Within PBE, BCl$_{4}$K (space group #40) is found to have a volume per atom of 29.2 Å^3/atom.
Within r²SCAN, Zr3O (space group P6322) is found to have a volume per atom of 18.0 Å^3/atom. In experiments on Zr3O (R-3c), the volume is 17.83 Å³/atom (diffraction).
BaBr$_{3}$Cs (space group #148) was studied in HSEsol, where its volume per atom equals 47.5 Å^3/atom.
C$_{3}$Cl$_{4}$S$_{2}$ (space group #2) was studied in r²SCAN+D4, where its volume per atom equals 21.8 Å^3/atom.